Simulation summary

1. SnSb (#123), -0.75% uniaxial deformation along [110]: WC (remark: without LO-TO splitting) ω_max(Γ) 119 cm⁻¹
2. Cu₂CdTiTe₄ (#121), -1% uniaxial deformation along [110]: PBEsol total energy per atom referenced to zero strain 0.372 meV atom⁻¹, uniaxial tensile stress (negative in compression) -0.408 GPa
3. rock-salt ErS: PBE (remark: not the ground state) c12 10.39 GPa, c44 38.35 GPa, maximum local spin moment 2.311 μ_B, Hill-averaged Poisson ratio 0.189, isotropic aggregate VP 4.271 km/s, transverse sound velocity vt of the polycrystalline aggregate 2.644 km/s
4. zinc-blende CdS, at p = 4 GPa: PBE volume 25 Å³ per atom [measured: CdS (F-43m) at ambient pressure: volume = 24.81 Å³/atom (diffraction)]
5. ErHfC₄ (#47): PBEsol volume 10 Å³ per atom
6. Hf2ZrGeO8 (Pmm2): PBEsol theoretical Eg^dir 1.140 eV
7. Mg₂HgZnSe₄ (#8): PBE0@PBE theoretical Eg^dir 2.625 eV
8. WMoN₂ (#25), +1.5% uniaxial deformation along [100], cell otherwise fixed: WC density of electronic states g(E) within roughly 0.2 eV on either side of the Fermi level 0.535 states/eV per atom, mean magnitude of the group velocity on the Fermi surface 5.263 10⁵ m/s